Calculated properties

In experiments on unstrained PtMn (P4/mmm), the volume is 14.66 Å³/atom (diffraction). PET-OMat-S (machine-learned potential) gives PtMn [P4/mmm] (+2.25% biaxial strain in the (110) plane) an atomic volume of 15.3 A^3/atom.
PBEsol predicts that Ag2PbTe3 [Imm2] (remark: without LO-TO splitting) has a highest optical phonon frequency at Γ of 148 cm^-1.
r²SCAN predicts that Al3 Rh1 Ru2 [P4/mmm, No. 123] has a resistivity ρ at 300 K of 8.5 micro-ohm cm.
r²SCAN gives Cs5 F2 H3 [C2/m, No. 12] (under biaxial strain of +2.4% in the (001) plane) a static relative permittivity of 9.6.
HSEsol gives Au1 Pt5 [P4/mmm, No. 123] a density of electronic states g(E) within roughly 0.2 eV on either side of the Fermi level of 0.979 states/eV per atom.
HISS+SOC predicts that Ag1 Hg2 In1 S2 Se2 [Cm, No. 8] has an atomic volume of 26.4 A^3/atom.
RS-DDH predicts that F6 Na2 Sn1 [P-31m, No. 162] has a calculated band gap of 11.20 eV.
PBEsol gives Al3 Co1 Ti2 [R-3m, No. 166] (under 2 GPa) an atomic volume of 14.2 A^3/atom.
HSE06 predicts that C3 Hf1 Zr2 [P3m1, No. 156] (under biaxial strain of +0.8% in the (0001) plane) has a lattice parameter a of 3.606 Å, a cell parameter along the c axis of 8.697 Å, a ρ_calc of 6.731 g cm⁻³, an average distance from each atom to its closest neighbor of 2.188 Å, a shortest bond length from C to its first coordination sphere of 2.176 Å and a longest C–neighbour distance in the first coordination sphere of 2.202 Å.
r²SCAN predicts that Ge1 La1 Pd1 [P63/mmc, No. 194] has a phonon-induced electrical resistivity parallel to the basal plane at 300 K of 55.49 micro-ohm cm, a phonon-limited electrical resistivity ρc at 300 K of 283.7 micro-ohm cm, an electron-phonon interaction constant lambda of 1.601 and an electron mean free path at 300 K of 2.346 nm.
HISS predicts that HfAl2Mn3 [P4/mmm] has an atomic volume of 17.1 A^3/atom.
r²SCAN gives Be1 Te4 Zn3 [P-43m, No. 215] (under biaxial strain of -0.75% in the (111) plane) a lattice parameter a of 5.979 Å, a ρ_calc of 5.559 g cm⁻³, an average distance from each atom to its closest neighbor of 2.532 Å, a shortest bond length from Zn to its first coordination sphere of 2.626 Å, a longest Zn–neighbour distance in the first coordination sphere of 2.635 Å and an ε⊥ (normal to the (111) plane) of 0.409 %.
rVV10 predicts that I2 Ir1 O1 [Immm, No. 71] has a minimum optical phonon frequency ω_min at the Γ point (imaginary modes negative) of 46.65 cm^-1.
v2-sregTM predicts that Ga2Al3P5 [Imm2] has a calculated band gap of 1.65 eV.
HSE06 gives Ca1 Mg1 O2 Rh2 [Fmmm, No. 69] a formation energy from the elements of -1.13 eV/atom.
Measurements on Ge (Fd-3m) find a volume of 22.64 Å³/atom (298 K, diffraction). r²SCAN gives Ge [Ia-3, No. 206] an atomic volume of 21.1 A^3/atom.
LDA gives ordered Cs0.25K0.75H [I4/mmm, No. 139] ((001) biaxial strain, ε∥ = +2.4%, ε⊥ = 0) a calculated lowest direct bandgap of 2.148 eV.
r²SCAN predicts that Cu1 Mo1 Ni2 [P4/mmm, No. 123] has a resistivity ρ at 300 K of 11.1 micro-ohm cm.
In the lab, unstrained FeGe2 (I4/mcm) shows an ordered moment of 1.2 μB (for Fe). PBEsol+SOC gives CuAl2-type FeGe2 (-2.4% uniaxial deformation along [001]) a density of electronic states g(E) within roughly 0.2 eV on either side of the Fermi level of 0.466 states/eV per atom, a maximum spin magnetic moment on a single atom of 1.326 Bohr magnetons and a maximum absolute local orbital moment of 0.022 Bohr magnetons.
r²SCAN predicts that Ca4As2HI [R-3m] has an atomic volume of 26.7 A^3/atom.
r²SCAN gives F4 In2 V1 [I4/mmm, No. 139] a calculated band gap of 0.00 eV.
MGGAC gives La4S2TeSeH4 [C2/m] (+1.5% biaxial strain in the (010) plane) a calculated band gap of 2.56 eV.
PET-OMat-S (machine-learned potential) predicts that ordered Mg0.75Zn0.25O [R-3m, No. 166] (-1% uniaxial deformation along [0001]) has a strain energy of 0.910 meV per atom and a uniaxial stress (+ tensile, − compressive) of -2.949 GPa.
PBEsol gives Ag1 Rh1 Sr2 [P4/mmm, No. 123] (remark: without LO-TO splitting) a highest optical phonon frequency at Γ of 151 cm^-1.